Simulation summary

- decomposition of chemisorbed or physisorbed H2O to surface-bound OH and H on Al/Ni-terminated NiAl(110): r²SCAN+rVV10//rev-vdW-DF2 (remark: the same calculation in rev-vdW-DF2 missed its lab check) activation barrier relative to the adsorbed reactant 0.60 eV, apparent activation barrier, referenced to the gas-phase reactant -0.04 eV
- OH-terminated amorphous Al2O3 (7.2 OH nm⁻²), reaction O-H* + MoO2Br2 → O-MoO2Br* + HBr at a full inhibitor layer of aniline (bound by aniline + OH* → C6H6N* + H2O; 4.5 per nm²), A = 1.11 nm², P = 10 Pa: transition-state theory on r²SCAN+rVV10 (remark: not checked against measurements; from a constrained structure, not a true saddle; one patch of a glass that a learned potential made; the slab has a lower form; the top may be a constrained point on the way into the layer; with estimated vibrations) log10 of the attempt frequency for reaction from the adsorbed state in s⁻¹ at 400 °C 12.2, log10(k/s⁻¹) from the adsorbed state at 400 °C 0.2
- amorphous ternary oxide containing indium and zinc in a mole ratio of 1 to 1, Zn atom (bonded to 5 O at 1.93 to 2.24 Å), defect-free, melt-quenched sample 3: r2SCAN meta-GGA (remark: such values missed their lab check; a learned potential made the glass) ⁶⁷Zn quadrupolar coupling constant C_Q -15.7 MHz, EFG tensor asymmetry 0.81
- CH2C(O)O/Mo(110): optB88-vdW//rev-vdW-DF2 (remark: the same calculation in rev-vdW-DF2 missed its lab check) formation energy taking CH4(g), H2O(g) and H2(g) as reference states 0.51 eV
- H3PO4 attack in water that cleaves the Si–N bond at the SiF-NH corner of a Si4(NH)6 cage (a model of silicon nitride with the other corners H-capped), plus 3 explicit H2O, etchant conc. 1 M, proceeding associatively: LC-ωPBE-D3(BJ)/SMD//B3LYP-D4 (remark: this method missed its lab check; the change with temperature is unreliable; ωB97M-V's Si-N barriers are far below those from measured etch rates) log10(k_Eyring/s⁻¹) per bond at 80 °C with 1 mol/L etchant 8.7, log10(k_Eyring/s⁻¹) per bond at 160 °C with 1 mol/L etchant 7.7
- gaseous SeH(NHMe), name: hydrido(methylamido)selenium: ωB97M-V//ωB97X-D3(BJ) Se 4p AO contribution to the excess-electron MO (fragmented anion) 98 %, ⟨r²⟩^(1/2) of the extra electron's orbital in the dissociated anion 1.5 Å
- amorphous In-Ga-Zn-O (In:Ga:Zn = 2:2:1), O atom (neighbours Ga at 1.87 Å (which has 4 O), Ga at 1.87 Å (5 O), Ga at 1.90 Å (5 O)), pristine, quenched model 2, 1 eV broadening, energies calibrated against the measured ZnO peak: r²SCAN with half a core hole (remark: not checked against measurements; a learned potential made the glass) O K-edge peak absorption cross section (single peak) 1.70 Mb
- gas-phase dissociation BH3(NHMe2) → BH2(NHMe2) + H: B2GP-PLYP-D3(BJ)//ωB97X-D3(BJ) (remark: not checked against measurements) energy required to break the bond at T = 0 K 4.25 eV
- bare Cu(111), Cr atom (in C5CrO5; bonded to 5 C, and to 2 Cu of the surface) of reacted Cr(CO)6 (split into C5CrO5 (on Cu) and CO (on Cu)), coverage 1.14 per nm²: PBEsol ΔSCF on r²SCAN+rVV10 geometries (remark: its lab check passed, but had no case like this; its calibration, in a metal, may not carry over; other products may be lower; less sure for a transition metal in a compound) BE(Cr 2p3/2) relative to the Fermi edge with single-line experimental calibration 574.31 eV
- gas-phase dissociation SiBr(OMe)2 → SiBr(OMe) + OCH3: CCSD(T)//ωB97X-D3(BJ) (remark: not checked against measurements) energy required to break the bond at T = 0 K 2.90 eV
- gaseous WO2(NMe2)2, name: bis(dimethylamido)dioxotungsten: ωB97M-V//ωB97X-D3(BJ) energy change of the cation on relaxation from the neutral geometry -0.18 eV
- gas-phase dissociation ZnMe(SiH3)⁺ → ZnMe + SiH3⁺: ωB97M-V//ωB97X-D3(BJ) (remark: not checked against measurements) ΔE of dissociation at 0 K 2.35 eV
- the gas-phase dissociative ionization e⁻ + TiCpMe → TiCp⁺ + CH3 + 2 e⁻: ωB97M-V//ωB97X-D3(BJ) (remark: not checked against measurements) thermochemical reaction threshold ΔE(0 K) 8.46 eV
- Br2-induced oxidation in water of the In–N linkage in an In(OH)2(H2O)–NH2 cluster representing InN, 3 extra explicit H2O, [etchant] = 1 M, multistep oxidation pathway: PBE0-D3(BJ)/SMD//B3LYP-D4 (remark: this method missed its lab check; rough, as its top isn't a saddle; the metal has fewer neighbors than in many solids, so may react far more easily than its film; the metal may hold too few waters; ωB97M-V's barriers on metals are below measured ones) largest free energy barrier at 25 °C measured from the reactants or any preceding minimum 67.0 kJ/mol, log10(k_Eyring/s⁻¹) per bond at 25 °C with 1 mol/L etchant 1.1
- gas-phase reaction TaCl4(acac) → TaCl3(acac) + Cl, acac: acetylacetonato: a collision-limit estimate on ωB97M(2)//PBE0-D3(BJ) (remark: not checked against measurements) maximum possible log10 k∞ at 200 °C, k∞ in s⁻¹ -23.8, maximum possible log10 k∞ at 300 °C, k∞ in s⁻¹ -16.6, maximum possible log10 k∞ at 400 °C, k∞ in s⁻¹ -11.6
- V_O near the a-Al2O3/a-InGaZnO4 interface, 1.2 Å into the amorphous Al2O3 from interface 1, total charge +1, reaction: H in the O vacancy → the vacancy + H on a nearby anion: r2SCAN meta-GGA (remark: one path at one site in one model; the products have a lower arrangement; not checked against measurements) ETS − EFS 0.81 eV
- Ir(111) with 1.0 Br per nm² on its terrace, etch step *IrBr2 + *Br → IrBr3(g) (the Ir is an adatom, and takes Br from the terrace), 1.02 nm² cell: rev-vdW-DF2//r²SCAN+rVV10 (remark: not checked against measurements; a higher saddle may lie on the way; the open-shell product is less sure) overall barrier including desorption (largest rise from any state to a later one) 4.82 eV
- c-BN, hydrogen interstitial defect, net charge -1 e: r2SCAN meta-GGA hydrogen–nitrogen separation for the 4th to 6th closest neighbouring nitrogen atoms 1.87 Å, H–N stretching force constant for the 4th to 6th nearest N atoms 6.1 eV/Å²
- isolated neutral F–Te diatomic system, lowest state identified, spin-unrestricted SCF: scalar-relativistic r²SCAN net number of unpaired electrons at 1.8 Å 1
- amorphous In-Ga-Zn-O (In:Ga:Zn = 3:1:1), Ga atom (bonded to 4 O; to 5 O without the defect; 2.78 Å from the defect) at interstitial H (charge -1; as a hydroxyl; nearest metals Ga at 2.4 Å, Zn at 2.7 Å, Ga at 2.8 Å, Zn at 2.8 Å and Zn at 3.0 Å): r2SCAN meta-GGA (remark: such values missed their lab check; a learned potential made the glass; it may ionize in a larger cell; metals trap two of the electrons, and in HSE06 such forms are almost never as stable as charge +1; includes a lasting rearrangement of the glass) NQCC C_Q for Ga-71 22.4 MHz, EFG tensor asymmetry 0.65
- gaseous SiPh(OMe)2⁺, singlet, cation of: dimethoxo(phenyl)silicon: ωB97X-D3(BJ) q_Hirshfeld(Si) 0.73 e, Hirshfeld charge on the phenyl ligand 0.21 e, Hirshfeld charge on each methoxy ligand 0.03 e
- clean NiSi(010) (Pnma setting, b the shortest axis), surface Ni atom (bonded to 4 Si, and to C and Co of the adsorbate; level with the adsorbate-free surface's top heavy atom) beside intact adsorbed CoCp(CO)2, coverage = 0.89/nm2: r²SCAN+rVV10 (remark: the thin slab distorts; the surface is metastable, as it has a lower form; partly dissociated, with a bond stretched by over 18%; a bond of the surface opens) shortest Ni–Si bond length 2.24 Å, max. Ni-Si bond distance 2.36 Å, r(Ni_surf–C_ads) 1.90 Å, r(Ni_surf–Co_ads) 2.44 Å
- IrSi (Pnma), (201) surface, outer planes as cut: Si/Ir/IrSi/IrSi at depths of 0.0/0.4/0.6/1.6 Å, axes: 5.6 × 3.3 × 6.3 Å: RPBE//rev-vdW-DF2 (remark: not checked against measurements) workfunction 4.6 eV [lab value: IrSi (Pnma): work function 5.08 eV (photoemission in UHV)]
- CH3N(CH3)CH2CHCH2 on Al-terminated θ-CuAl2(001): optB88-vdW//rev-vdW-DF2 (remark: the same calculation in rev-vdW-DF2 missed its lab check) binding energy to the surface (negative if bound) -2.04 eV, formation energy taking CH4(g), NH3(g) and H2(g) as reference states 3.26 eV
- amorphous ternary oxide containing gallium and zinc in a mole ratio of 2 to 1, O atom (bonded to 2 Ga and 1 Zn; 3.80 Å from the defect) at an O vacancy (charge +2; the missing O was bonded to 3 Ga; nearest metals Ga at 2.2 Å, Ga at 2.2 Å, Ga at 2.8 Å, Ga at 3.3 Å and Zn at 3.4 Å): r2SCAN meta-GGA (remark: not checked against measurements; a learned potential made the glass; includes a lasting rearrangement of the glass; without the cell's charged background, about 0.2 eV higher per unit of positive charge; with the core hole its sign may differ) initial-state O 1s core-level shift (CLS) from the mean O binding energy in the defect-free film -0.46 eV, defect-induced initial-state shift in the O 1s binding energy of the same atom -0.04 eV
- gas-phase reaction AlMeCl2 + H2O → AlCl2(OH) + CH4: ωB97M-V//PBE0-D3(BJ) (remark: not checked against measurements; the reactants first form a complex; the barrier from the reactants' complex may be much higher) enthalpy of activation at 298 K (one step, relative to separated reactants) -9.4 kJ/mol, Gibbs free energy of activation at 298 K and 1 bar (one step, relative to separated reactants) 35 kJ/mol, Gibbs free energy of activation at 500 K and 1 bar (one step, relative to separated reactants) 65 kJ/mol, Gibbs free energy of activation at 700 K and 1 bar (one step, relative to separated reactants) 95 kJ/mol
- CoSi2, open step edge parallel to [11-2] between (111) terraces, structure: fluorite (C1), reconstruction: none, terrace termination: full Si-Co-Si layer, step height: one layer, vicinal surface: (153), terrace width: 5.6 Å, edge termination: third lowest in PBEsol energy at mid-range μ, least coordinated atom: Co (CN 4), Si deficiency relative to bulk and terraces: 1 per period, reported site: Co (CN 4, cutoff 2.76 Å): GGA-PBEsol outward displacement from the bulk position normal to the vicinal surface -0.12 Å, average bond length change relative to bulk -3.0 %, occupied d-band center relative to the Fermi level -1.59 eV
- amorphous In-Ga-Zn-O (In:Ga:Zn = 1:3:2), O atom (bonded to 3 Ga; 3.74 Å from the defect) at interstitial H (charge -1; as a hydroxyl; nearest metals Ga at 2.4 Å, Zn at 2.6 Å, In at 3.0 Å, Ga at 3.1 Å and Zn at 3.3 Å): r2SCAN meta-GGA (remark: not checked against measurements; a learned potential made the glass; metals trap two of the electrons, and in HSE06 such forms are almost never as stable as charge +1; includes a lasting rearrangement of the glass; without the cell's charged background, about 0.2 eV higher per unit of positive charge; with the core hole its sign may differ) initial-state O 1s core-level shift (CLS) from the mean O binding energy in the defect-free film 0.41 eV, defect-induced initial-state shift in the O 1s binding energy of the same atom 0.08 eV
- reaction NbI4(g) + e⁻ → NbI3⁻(g) + I(g): r²SCAN-D4//ωB97X-D3(BJ) (remark: not checked against measurements) thermochemical reaction threshold ΔE(0 K) 0.45 eV
- free-standing (110) film of 7 cation layers cut from zinc blende (F-43m) ZnO, indexed with a = 4.5 Å, b = 4.5 Å, c = 4.5 Å, no adsorbates: r²SCAN+rVV10 (remark: not checked against measurements; the k-mesh can miss a band edge) mean electron affinity χ of the two faces, referenced to the bulk conduction band minimum 5.15 eV
- an isolated pair of neutral Lu and Tl atoms, lowest electronic state found, spin-unrestricted: scalar-relativistic r²SCAN net number of unpaired electrons at 0.45 Å 2, net number of unpaired electrons at 0.5 Å 2, net number of unpaired electrons at 0.6 Å 2, net number of unpaired electrons at 0.7 Å 0.00, net number of unpaired electrons at 0.8 Å 2, net number of unpaired electrons at 0.9 Å 2
- bare ruthenium(0001), reaction C3H7O* → C3H6 + O* + H* at a full inhibitor layer of isopropanol (bound by iPrOH → C3H7O* + ½ H2; 3.8 per nm²), cell footprint 1.57 nm²: transition-state theory on r²SCAN+rVV10 (remark: this method missed its lab check on layers' densities and losses; other bonds change too; the loss may only thin the layer; the product can fall back, so it assumes a further step that takes 1 s; the products may lie far above their lowest places; the saddle may be that of another motion; with estimated vibrations) log₁₀ of the net reaction rate per surface site (s⁻¹) at 150 °C, side reactions ignored 0.5, log₁₀ of the net reaction rate per surface site (s⁻¹) at 250 °C, side reactions ignored 1.1, log₁₀ of the net reaction rate per surface site (s⁻¹) at 350 °C, side reactions ignored 0.9, log₁₀ of the net reaction rate per surface site (s⁻¹) at 450 °C, side reactions ignored 0.8